In5N2P2Sb (space group I-4m2) / PET-OMat-S (machine-learned potential) / Voigt–Reuss–Hill shear modulus 24.96 GPa / isotropic Young's modulus in the Voigt–Reuss–Hill (VRH) scheme 66.59 GPa / c11 100.7 GPa / c12 48.08 GPa / c13 54.08 GPa / c33 89.17 GPa
C8H5IN2O6 (space group P-1) / LDA (remark: doubtful) / hole conductivity effective mass (directional harmonic mean) 7.266 m_e
Cu4Pd (space group Immm) / HSEsol / density of electronic states g(E) within roughly 0.2 eV on either side of the Fermi level 0.226 states/eV per atom
alpha-CV2, pressurized to 2.5 GPa / vdW-DF-C09 / density of electronic states g(E) within roughly 0.4 eV on either side of the Fermi level 0.648 states/eV per atom
Cd5SSe5Zn (space group P3m1), (0001)-plane biaxial strain: -3% / PBEsol / electron effective mass m* 0.06 m_e
Cu3K2RbSb2 (space group R-3m) / DD-PBE0+SOC / calculated direct band gap 1.898 eV
Se8TaW3 (space group Pmm2) / r2SCAN+D3(BJ) / maximum distance from W to its first-shell neighbors 2.542 Å
CoMoW (space group P3m1) / EAM (force field) / bulk modulus K 144 GPa
CrPt6Y (space group P4/mmm) / N12 (remark: doubtful: it includes the strain energy of another functional's geometry) / enthalpy of formation -0.5 eV per atom
chromium(III) nitride (space group I4/mmm), (110)-plane biaxial strain: +2% / HSE06 / magnetic moment per atom 0.0 Bohr magnetons per atom
half-Heusler GePtTi / r2SCAN / average volume per atom 18 Å3/atom
lanthanum gallium oxide (space group Pm-3m) / r2SCAN / enthalpy of formation -3.0 eV per atom
Cl6KNaSr2 (space group R3), uniaxial [11-20] strain of +0.75% / r2SCAN / average volume per atom 31 Å3/atom
HfNb2P (space group Cmcm), (001)-plane biaxial strain: +3% / HLE17 / density of electronic states g(E) within roughly 0.2 eV on either side of the Fermi level 0.477 states/eV per atom
cadmium metasilicate (space group R-3) / r2SCAN / calculated direct band gap 3.175 eV [experimental value: CdSiO3 (P21/c): band gap 5.1 eV (powder, 10 K, synchrotron UV-VUV luminescence excitation edge)]
CuS2Tl (space group P-4m2) / RPA@r2SCAN / enthalpy of formation -0.3 eV per atom [experimental value: CuS2Tl (phase not stated): formation enthalpy -98.6 kJ/mol (298 K, EMF)]